DFT results

When Gd₄Mo₄O₁₁ in Pbam is calculated with DFT-r2SCAN, the thermal-conductivity-weighted median phonon mean free path at 300 K from r2SCAN BTE calculations is 66.2 nm and the Γ_4ph/Γ_total of heat-carrying phonons at 300 K (r2SCAN, BTE) is 4.1 %.
We ran Boltzmann equation in r²SCAN on LiVN₂ in Pna2₁ and found that its Wigner coherence term as a fraction of the total lattice thermal conductivity at 300 K (r2SCAN, Boltzmann transport) is 2.39 %, its r2SCAN Boltzmann-transport lattice thermal conductivity anisotropy (highest/lowest direction) at 300 K is 1.12, its smallest principal value of the lattice thermal conductivity tensor at 300 K from the Boltzmann transport equation with r²SCAN is 13.86 W/(m K), its average phonon broadening relative to mode frequency at 300 K from the BTE with the r2SCAN functional is 1.23 % and its mean phonon thermal conductivity at 300 K calculated with the r2SCAN functional is 14.79 W/(m K).
We ran DD-RSH-CAM with spin-orbit coupling on K₂PbIn₂O₆ in Cmcm and found that its computed DD-RSH-CAM E_g(min. direct) − E_g(fundamental) is 0.05 eV.
We ran the Bethe-Salpeter equation for an X-ray absorption spectrum (on r²SCAN's bands) on RbSeO₂F in P2₁/m and found that its Bethe–Salpeter F 1s photoabsorption cross section at the lowest-energy peak is 2.02 Mb.
When a FeCo₂B(210) slab in Pnma is calculated with DFT-r2SCAN, the surface energy is 2.74 J m⁻².
When Y₃Zr₂N₄ in C2/m is calculated with r²SCAN, for the best-conducting or the mean polarisation (remark: above a zero of ε1 at 1.63 eV that is too damped to count), the lowest plasmon energy (best-conducting or mean polarization) is 13.41 eV.
When a NiRhSn₄(101) slab in P4/mmm (without spin polarization) is calculated with DFT-r2SCAN, the electron work function is 4.37 eV.
When Ni3Hg2S2 in R-3m is calculated with DFT-r2SCAN, the B_0 is 77 GPa.
When MgBe2As2 in P-3m1 is calculated with DFT-r2SCAN, the computed lowest direct bandgap is 2.89 eV.
When Sc₂OsSn in P4/mmm is calculated with DFT-r2SCAN, the B_0 is 96 GPa.
When Magnéli phase V₆O₁₁ is calculated with r²SCAN+U, the cell volume per atom is 10.1 Å3/atom. Experiment gives V6O11 (P-1) a volume of 10.00 Å³/atom (diffraction).
We ran r²SCAN, for the best-conducting or the mean polarisation on Er₄UC₄ in I4/m (remark: above a zero of ε1 at 0.67 eV that is too damped to count) and found that its lowest plasmon energy (best-conducting or mean polarization) is 9.00 eV.
When RbCu4Se3 in P4/mmm is calculated with r²SCAN+rVV10, the minimum plasma energy over polarizations is 1.16 eV, the middle principal plasma frequency normalised by the highest is 1, the planar-surface α_s is 73 %, the daylight transmittance at a film thickness of 10 nm is 72 %, the negative of the ratio of the real to the imaginary part of the permittivity at 633 nm is 0.00 and the R at 633 nm is 18 %.
When Y₂BeO₄ in Pnma is calculated with AMSET without the carriers' screening of phonons (r²SCAN's bands fitted to HSE06's, with spin-orbit coupling), the μ_e (AMSET, 900 K) is 5 cm²/(V s), the maximum n-type power factor at 900 K (AMSET) is 1.6 μW/(cm K²), the thermoelectric power from AMSET for 10¹⁹ electrons/cm³ at 900 K is -331 uV/K, the ZT at optimal n-type doping (T = 900 K, assumed κ_L) is 0.13, the second-best-axis μ_n at 900 K computed with AMSET is 4 cm²/(V s) and the polar optical phonon scattering rate of electrons in the pure crystal at 900 K is 585.4 per ps.
We ran DFT-r2SCAN on orthorhombic CaTiO3 in Pnma and found that its formation enthalpy is -3.46 eV atom⁻¹. Measurements on it find a formation enthalpy of -1660.6 kJ/mol, or -3.4422 eV/atom (298 K).
We ran DFT-r2SCAN on La₄B₂N₅ in C2/m and found that its net spin moment is 0.00 μ_B/atom.